Simulation summary

With r²SCAN, we obtain for Ge substituting for Ga (site 2 of 2) in In5Ga2P7 in R3m (1 in 6) a lattice parameter a of 4.104 Å, a c-axis length of 69.99 Å, an average distance from the impurity site to the 4 nearest atoms of 2.491 Å and a change in cell volume per atom of 0.517 %.
With MACE-MPA-0 (machine-learned potential), we obtain for a neutral N interstitial in Y8Ge3SbTe4 in R-3m (32-atom cell, from the pure elements) a defect formation enthalpy ΔHf of -0.24 eV.
Calculations on the MgHf2In3(100) surface in Cmmm (6.2 Å film) with r²SCAN+SOC yield a mean density of states in a window of roughly ±0.2 eV centred on EF of 0.599 states/eV per atom.
With PET-OMAD-S (machine-learned potential), we obtain for ZrPt4Pd in Cmcm a softest optical mode frequency at q = 0 (negative if unstable) of 77.70 1/cm.
With r²SCAN, we obtain for the (001) surface of TaPt2 in Cmcm (11.8 Å film) a surface energy per unit area of 1.95 J m-2.
With PET-MAD-S 1.6 (machine-learned potential), we obtain for Ba4InGa3Bi4 in P3m1 a volume per atom of 34.9 Å³ per atom.
Calculations on a neutral Cu vacancy (VCu) in TlCuF3 in I4/mcm (30-atom cell) with GGA-PBEsol yield a mean density of states in a window of roughly ±0.4 eV centred on EF of 0.404 states/eV per atom.
With r²SCAN, we obtain for K2PbSnGeSe4 in Cm a formation energy from the elements of -0.79 eV atom⁻¹.
Calculations on a neutral Si-on-Au antisite (SiAu) in NpAu2Si2 in I4/mmm (25-atom cell, from the pure elements) with r²SCAN (remark: doubtful: it includes the strain energy of another functional's geometry) yield a defect formation enthalpy ΔHf of 1.26 eV.
With r²SCAN, we obtain for the (010) surface of Ti5FeN6 in C2/m (4.5 Å film) (remark: not the ground state) an average nearest-neighbor distance of 2.041 Å, a geometric slab thickness excluding atomic radii of 2.930 Å and a smallest interatomic separation of 1.996 Å.
Calculations on a neutral Sn vacancy (VSn) in SnGeSi6 in Pmm2 (32-atom cell) with LAK (remark: doubtful) yield a total magnetic moment per cell of 0.074 Bohr magnetons.
With PET-OMat-S (machine-learned potential), we obtain for Au4Cu in I4/m a volume per atom of 16.9 Å³ per atom.
Calculations on a (0001) surface slab of Mn2Ga2Si (about 10 Å thick (on the ordered crystal's own axes)) with HSEsol yield a calculated Eg of 0.00 eV.
With r²SCAN+SOC, we obtain for Hf4InN3 in P63/mmc a mean density of states in a window of roughly ±0.4 eV centred on EF of 0.229 states/eV per atom.
Calculations on Mg2HfZr3In2 in Fmmm with PET-OMat-S (machine-learned potential) yield a B0 of 82 GPa.
With r²SCAN+D3(BJ), we obtain for a neutral O interstitial in Hf3Zr2S6Se4 in P3m1 (45-atom cell) a largest displacement of a host atom of 2.402 Å.
Calculations on the ScPtNiGa(11-20) surface in P-6m2 (6.2 Å film) with BEEF-vdW (remark: doubtful: it includes the strain energy of another functional's geometry) yield a surface energy per unit area of 1.43 J m-2.
Calculations on a 2D sheet of TiNbSe in P4/nmm (1 layer) with LDA yield a mean density of states in a window of roughly ±0.2 eV centred on EF of 0.605 states/eV per atom.
Calculations on the Sr2AgGe2(001) surface in C2/m (9.8 Å film) with r²SCAN yield a mean density of states in a window of roughly ±0.2 eV centred on EF of 0.680 states/eV per atom.
Calculations on Ti4CuGaN2 in P-6m2 with r²SCAN yield a volume per atom of 12.6 Å³ per atom.
Calculations on Nb2Cr6Sn in Immm with GGA-PBEsol yield a volume per atom of 13.6 Å³ per atom.
With HSE, we obtain for Ce3Rh2 in R-3 a calculated Eg of 0.00 eV.
Calculations on Sc3Ti5N8 in R-3m with r²SCAN+rVV10 yield a mean density of states in a window of roughly ±0.4 eV centred on EF of 0.347 states/eV per atom.
Calculations on PtAg2Hg2Cu3 in Pmmm with r²SCAN yield a formation energy from the elements of 0.08 eV atom⁻¹.
Calculations on the Sr2Sb2Te(101) surface in I4/mmm (8.3 Å film) with MS0 (remark: doubtful: it includes the strain energy of another functional's geometry) yield a surface energy per unit area of 0.41 J m-2.
With r²SCAN, we obtain for Ni2TlSe2 in I4/mmm a lattice parameter a of 3.877 Å and a c-axis length of 13.37 Å. Experimentally, it has a = 3.87, c = 13.43 Å (ThCr2Si2-type tetragonal, 300 K, powder XRD).
Calculations on Na4Ta3NbSe6Te2 in Cm with GGA-PBEsol (remark: doubtful) yield a hole effective mass (harmonic mean over directions) of 0.532 m_e.
Calculations on the WRhPt(100) surface in I4mm (6.9 Å film) with GGA-PBEsol yield a surface energy per unit area of 3.04 J m-2.
With GGA-PBEsol, we obtain for Mo3Ge2Si4 in I4/mmm a formation energy from the elements of -0.47 eV atom⁻¹.
With r²SCAN, we obtain for Zn2AlNO2 in Cmc21 a volume per atom of 11.3 Å³ per atom.
Calculations on a Cd-for-Pd substitution (CdPd) in Zr2PdAu3 in P4mm (1 in 4) with AM05 yield a mean density of states in a window of roughly ±0.4 eV centred on EF of 0.493 states/eV per atom.
Calculations on Hf3Zr3GaSb2 in P-62m with GGA-PBEsol yield a softest optical mode frequency at q = 0 (negative if unstable) of 88.02 1/cm.